Task: estimate the r2SCAN meta-GGA result for the (01-11) surface of CaBeO2 (space group P3121).
Answer: surface energy per unit area 1.42 J m-2

Task: estimate the r2SCAN meta-GGA result for cubic Ti4AlSe4S4 (space group F-43m).
Answer: shear modulus 32 GPa and elastic modulus 81 GPa

Q: What does r2SCAN+U give for triclinic V2Cu2CaO8 (space group P-1)?
A: The shear modulus is 34 GPa and the elastic modulus is 88 GPa.

Task: estimate the HSE06 hybrid DFT result for AgZnGaTe3 (space group C2221).
Answer: computed direct band gap 1.39 eV

Experimentally, HfNiSn (F-43m) has a band gap of 0.22 eV (half-Heusler, approximate, undoped).
Q: What does HSE06+D3 give for hafnium nickel tin half-Heusler?
A: The computed band gap Eg is 0.50 eV.

Task: estimate the r2SCAN meta-GGA result for the (221) surface plane of L12 Pd3Fe (space group Pm-3m).
Answer: surface energy per unit area 1.80 J m-2

Task: estimate the r2SCAN+DMFT at 600 K with a fixed double counting, paramagnetic result for Th2Mn2Co15 (space group R-3m).
Answer: DMFT bandgap Eg in the PM phase 0.0 eV, largest instantaneous local magnetic moment along one axis from DMFT 3.30 Bohr magnetons and DMFT local moment m_loc on long timescales 2.96 Bohr magnetons

Q: What does G0W0 with the Bethe-Salpeter equation (from r2SCAN) give for RbCaCl3 (space group R-3c)?
A: The computed G0W0+BSE optical gap is 7.63 eV, the lowest direct exciton energy (G0W0+BSE) is 7.64 eV and the computed exciton binding energy Eb accounted for in the optical band gap is 1.00 eV.

Q: What does PBEsol+DMFT at 600 K with a fixed double counting, paramagnetic give for tetragonal Ni2ThGe2 (space group I4/mmm)?
A: The DMFT bandgap Eg in the PM phase is 0.0 eV, the ratio of the DMFT effective mass to the band mass is 1.19, the electronic specific heat coefficient γ per formula unit from dynamical mean-field theory is 6.9 mJ/(mol K²), the largest instantaneous local magnetic moment along one axis from DMFT is 0.99 Bohr magnetons and the DMFT long-time local moment along one axis in the paramagnetic state, maximum over sites is 0.10 Bohr magnetons.

Task: estimate the the relaxation of a second structure type (r2SCAN+rVV10) result for chalcopyrite-type zinc germanium phosphide.
Answer: DFT Eg(α-NaFeO2 type) − Eg(original phase) -1.38 eV and V(α-NaFeO2 type)/V(original phase) − 1 -17.0 %

Task: estimate the r2SCAN meta-GGA result for NaBiTi2O6 (space group R3).
Answer: shear modulus 46 GPa and elastic modulus 122 GPa

Task: estimate the r2SCAN+rVV10 result for the (100) surface plane of monoclinic Tl8S3I2 (space group C2/m).
Answer: surface energy per unit area 0.21 J m-2

Q: What does r2SCAN meta-GGA give for tetragonal Al8Fe4Nd (space group I4/mmm)?
A: The E_f is -0.35 eV/atom.

Task: estimate the r2SCAN+U+rVV10 result for delafossite CuGaO2 (space group R-3m).
Answer: total magnetic moment per atom 0.00 μ_B/atom

Task: estimate the HSE06 hybrid DFT result for tetragonal AlRb2H4F (space group P4/mmm).
Answer: computed direct band gap 3.59 eV

Task: estimate the diffusion Monte Carlo on cohesion (with LDA's fixed nodes, against r2SCAN+rVV10) result for monoclinic TeCl (space group C2/m).
Answer: DMC correction to the cohesive energy -0.20 eV/atom

Task: estimate the PBEsol+DMFT at 600 K with a fixed double counting result for tetragonal ZnRu5Si4 (space group P4/mmm).
Answer: spectral weight on magnetic ions normalised to the total at the poorer edge of the DMFT energy gap, assigned 0 if there is no gap or a broad band sets it 0.00 %

Task: estimate the HSE06 hybrid DFT result for BaLa3MgAlO8 (space group Amm2).
Answer: computed direct band gap 4.16 eV, bandgap calculated with spin–orbit coupling (SOC) 4.02 eV, density ρ 6.44 g cm⁻³ and decomposition energy (negative if stable) 50 meV atom⁻¹

When Ge2SeS (alloy, Pnma) is measured, the band gap is 1.38 eV (polarised absorption and photoreflectance).
Q: What does rev-vdW-DF2 give for orthorhombic Ge2SeS (space group Pmc2_1)?
A: The computed band gap Eg is 0.94 eV.

Q: What does DD-RSH-CAM give for tetragonal Be2SeS (space group P-4m2)?
A: The bandgap calculated with the DD-RSH-CAM functional is 3.95 eV.

Q: What does r2SCAN meta-GGA give for the (201) surface of Ti2ReB2 (space group P4/mbm)?
A: The E_vac − EF is 4.51 eV.

Q: What does r2SCAN0 give for trigonal Ba3P6O6N8 (space group P-3)?
A: The total magnetic moment per atom is 0.00 μ_B/atom.

Q: What does r2SCAN meta-GGA give for the (010) surface plane of monoclinic NbTa2Ti2C5 (space group C2/m)?
A: The surface energy per unit area is 1.73 J m-2.

Q: What does r2SCAN+rVV10 give for the (101) surface of LaAg2Bi2 (space group P4/nmm)?
A: The surface energy per unit area is 0.53 J m-2.

Task: estimate the the RPA on formation and cohesion (on r2SCAN's orbitals) result for orthorhombic InZn2Ti2 (space group Cmmm).
Answer: atomisation energy per atom within the random phase approximation (RPA) 2.98 eV/atom

Task: estimate the r2SCAN meta-GGA result for tetragonal Al2Nb3 (space group P4/mbm).
Answer: shear modulus 104 GPa and elastic modulus 258 GPa

Experimentally, HgTe (F-43m) has a volume of 33.85 Å³/atom (diffraction).
Task: estimate the r2SCAN+rVV10 result for coloradoite (mercury telluride).
Answer: cell volume per atom 34.7 Å3/atom

Q: What does r2SCAN meta-GGA give for the (100) surface plane of orthorhombic Bi2Ag4O5 (space group Pnna)?
A: The surface energy per unit area is 0.46 J m-2.

Task: estimate the r2SCAN meta-GGA result for cubic Co16Sc6Si7 (space group Fm-3m).
Answer: E_f -0.54 eV/atom

Q: What does r2SCAN meta-GGA give for the (0001) surface plane of rhombohedral Pb8Te (space group R-3m)?
A: The E_vac − EF is 4.73 eV.

Task: estimate the r2SCAN+rVV10 result for Ruddlesden–Popper PbCs2Br4.
Answer: bulk modulus B 17 GPa

Task: estimate the r2SCAN meta-GGA result for monoclinic TiZrTe3 (space group P2_1/m) (remark: the magnetic order is undecided).
Answer: total magnetic moment per atom 0.00 μ_B/atom